Calculated properties

| Formula | Space group | Case | Method | Result | expt. |
|---|---|---|---|---|---|
| Ba2MnH7 | Cm | - | HISS+SOC | computed smallest direct gap 3.729 eV | - |
| Be2Zn3S4Se | I-4m2 | +3.6% shear strain between [100] and [001] | MVS | computed smallest direct gap 3.639 eV | - |
| ordered BaS₀.₅Se₀.₅ | No. 160 | fixed Sr₂SSe cell | LC-ωPBE | computed smallest direct gap 7.808 eV | - |
| GaP | No. 205 | - | MS-PBEl | computed smallest direct gap 0.483 eV | GaP (F-43m): smallest direct gap 2.9 eV (300 K) |
| W₂InCsO₈ | No. 164 | biaxially strained by -1% in the (101̄0) plane | DFT-PBEsol | computed smallest direct gap 4.650 eV | - |
| B₃PAsSb | No. 156 | biaxially strained by -1.5% in the (0001) plane | revTPSS | computed smallest direct gap 1.707 eV | - |
| ordered RbBr₀.₇₅I₀.₂₅ | No. 65 | - | LC-ωPBE | computed smallest direct gap 9.879 eV; shear modulus (Hill average) 6.23 GPa; Young's modulus (Hill average) 15.93 GPa; Poisson's ratio (Hill average) 0.277; longitudinal speed of sound in a polycrystal 2.465 km/s; transverse speed of sound in a polycrystal 1.369 km/s | - |
| HfSnPtS6 | P3m1 | - | PBEsol+SOC | computed smallest direct gap 1.322 eV | - |
| Al₂CO | No. 166 | - | r²SCAN50 | computed smallest direct gap 4.548 eV | - |
| VAlBa₂O₆ | No. 225 | - | PBE0-1/3 | computed smallest direct gap 4.176 eV | - |
| Cd₂MgSSe₂ | No. 156 | - | DFT-HSE06 | computed smallest direct gap 1.777 eV | - |
| GaAg₂BiS₄ | No. 82 | - | HSE12s | computed smallest direct gap 2.440 eV; hole mass (harmonic mean over directions) 0.776 m_e | - |
| Rb2Li2ZnCdSe4 | C222 | - | r²SCAN+D3(BJ)-ATM | computed smallest direct gap 2.308 eV | - |
| K₃Rb₃TeS₂Se₃ | No. 146 | - | DFT-HSE06 | computed smallest direct gap 2.086 eV | - |
| ordered Ge₀.₂₅Si₀.₇₅ | No. 122 | -3% [100] uniaxial strain | LC-ωPBE | computed smallest direct gap 5.173 eV; energy relative to the unstrained cell 8.130 meV/atom; uniaxial stress, positive in tension -4.227 GPa | - |
| YSH | No. 194 | fixed CeSH cell | DFT-PBEsol | computed smallest direct gap 1.600 eV | - |
| Zn3TeS2 | I212121 | +2% biaxial strain in the (001) plane | DFT-PBEsol | computed smallest direct gap 0.882 eV | - |
| Sn₂CN₄ | No. 41 | +2.4% [001] uniaxial strain | MGGAC | computed smallest direct gap 2.456 eV | - |
| wurtzite BP | - | +1% [112̄0] uniaxial strain | r²SCANh | computed smallest direct gap 3.380 eV | BP (F-43m): smallest direct gap 4.25 eV (film, photo- and electroreflectance) |
| Si7Ge9 | P3m1 | - | HISS | computed smallest direct gap 1.307 eV | - |
| K₂RbCsBr₄ | No. 10 | fixed CsRbK₂Cl₄ cell | DFT-HSE06 | computed smallest direct gap 5.752 eV | - |
| ordered In₀.₆Al₀.₄As | No. 160 | +3% [0001] uniaxial strain | GW (G0W0 from r²SCAN) | computed smallest direct gap 0.816 eV | - |
| ordered Hf₀.₅Zr₀.₅O₂ | No. 59 | - | TASK | computed smallest direct gap 5.454 eV | - |
| KSr2NSe | P4/mmm | - | LMBJ | computed smallest direct gap 0.251 eV | - |
| ordered Mg₀.₅Zn₀.₅O | No. 187 | biaxially strained by +2% in the (101̄0) plane | TPSS | computed smallest direct gap 1.923 eV | Mg0.5Zn0.5O (alloy, P63mc): band gap 4.5 eV (film) |
| AgCaTeCl | No. 166 | - | TM | computed smallest direct gap 1.834 eV | - |
| MgO | No. 225 | under +3% shear between [001] and [110] | DFT-HSE06 | computed smallest direct gap 6.390 eV | unstrained MgO (Fm-3m): band gap 7.8 eV (direct) |
| ordered Hg₀.₂₅Zn₀.₇₅Se | No. 215 | - | DFT-HSE06 | computed smallest direct gap 1.572 eV | - |
| Cu3Ga3SiSe8 | P-4 | - | DFT-r2SCAN | computed smallest direct gap 1.214 eV | - |
| zinc blende MgSe | - | - | DFT-PBEsol | computed smallest direct gap 2.523 eV | band gap 4.0 eV (zincblende) |
| Zn₂CdMgBa₂Se₆ | No. 12 | biaxially strained by +1.6% in the (010) plane | DD-RSH-CAM | computed smallest direct gap 3.307 eV | - |
| Pb₂Mg₂SSe₃ | No. 156 | fixed Mg₂Hg₂SSe₃ cell | DFT-r2SCAN | computed smallest direct gap 1.346 eV | - |